Simulation summary

crystal; symmetry; system; measured; method; remark; result
IrNiGe2; Pmn21; +2% biaxial strain in the (001) plane, other dimensions held; -; PBEsol; -; computed bandgap energy 0.00 eV
WVN2; R-3m, no. 166; at 20 GPa; -; PBEsol; doubtful; average volume per atom 8.9 Å3/atom
Cr2Hg4As3I3; Pm, no. 6; +1.5% biaxial strain in the (100) plane, other dimensions held; -; PBEsol; -; net spin moment 0.66 μB/atom
BiInPd2; Pmn2_1, no. 31; on the lattice of Pd2InSb; -; r2SCAN; -; "mean nearest-neighbor separation 2.687 Å; average distance from the Bi site to its 6 nearest neighbors 2.791 Å"
Ga3PSb2; C222; -; -; r²SCAN+rVV10; doubtful: it includes the strain energy of another functional's geometry; energy relative to the I-4m2 ordering -8.720 meV atom⁻¹
Zr6CN3; R3, no. 146; +2.25% uniaxial strain along [0001]; -; PET-OMAD-S (machine-learned potential); -; average volume per atom 14.5 Å3/atom
SnO; -; two-dimensional (2D) nanosheet, -1% uniaxial strain along a shortest lattice vector; -; r2SCAN; -; ionisation energy 5.77 eV
SrKCO3F; P-6m2, no. 187; -; volume = 16.07 Å³/atom (293 K, diffraction); PET-OMat-S (machine-learned potential); -; average volume per atom 16.7 Å3/atom